DFT results

Calculations on zincblende SiGe (+1.6% biaxial strain in the (001) plane) with HSE06@PBE yield a calculated band gap Eg of 0.80 eV. When Si0.5Ge0.5 (alloy, amorphous) is measured, the optical gap is 1.45 eV (film, hydrogenated a-Si,Ge:H, about 50 at.% Ge, glow discharge, Tauc plot).
Calculations on S4 Sn1 Sr2 (Ama2) (-1% uniaxial strain along [100]) with HSE06@PBE yield a calculated band gap Eg of 3.56 eV.
Calculations on Al1 B1 N2 (P3m1) (+4.5% biaxial strain in the (0001) plane, other dimensions held) with GW (G₀W₀@LDA) yield a calculated band gap Eg of 5.70 eV.
Calculations on low quartz (SiO2) with HSE06@PBE yield a calculated band gap Eg of 7.44 eV. As measured, it has a band gap of 9.0 eV (quartz, approximate).
Calculations on Zr4S3Se4Te (Cm) with r²SCAN+D3(BJ) yield a calculated band gap Eg of 0.22 eV.
With HSEsol, we obtain for In1 N1 (P-6m2) a calculated band gap Eg of 0.00 eV. In experiments on In1 N1 (P63mc), the band gap is 0.7 eV (300 K, direct).
Calculations on sphalerite-type ZnTe with HSE06@PBE yield a calculated band gap Eg of 2.38 eV. In the lab, it shows a band gap of 2.39 eV (2 K).
Calculations on GaAlO3 (Cm) with HSE06@PBE yield a calculated band gap Eg of 4.76 eV. Experiment gives GaAlO3 (alloy, R-3c) a band gap of 6.45 eV (film, XPS energy-loss onset).
With rev-vdW-DF2, we obtain for Sn2Si4C3Ge3 (P3m1) a calculated band gap Eg of 0.00 eV.
Calculations on Mo1 S1 Se1 (P-6m2) (+3% uniaxial strain along [11-20]) with rev-vdW-DF2 yield a calculated band gap Eg of 0.45 eV. In the lab, Mo1 S1 Se1 (P3m1) shows an optical gap of 1.68 eV (film, 1 layer, photoluminescence).
With PBEsol, we obtain for a two-dimensional structure of Br6 Cr1 Ga1 a calculated band gap Eg of 1.61 eV.
Calculations on Lu1 Rb1 Se2 (R-3m) (+3% uniaxial strain along [0001], other dimensions held) with SCAN yield a calculated band gap Eg of 2.40 eV.
Calculations on bayerite (H3AlO3) (-3% biaxial strain in the (100) plane, other dimensions held) with PBE0@PBE yield a calculated band gap Eg of 8.54 eV.
Calculations on Al2 As1 Sb1 (F-43m) (-1.5% biaxial strain in the (001) plane) with PBEsol yield a calculated band gap Eg of 0.43 eV.
Calculations on Ge2 Se1 Te1 (Pmn21) with HSE06@PBE yield a calculated band gap Eg of 0.77 eV.
Calculations on GeSiO4 (P3) (P3 order with 62% unlike pairs) with PBEsol yield a calculated band gap Eg of 3.70 eV.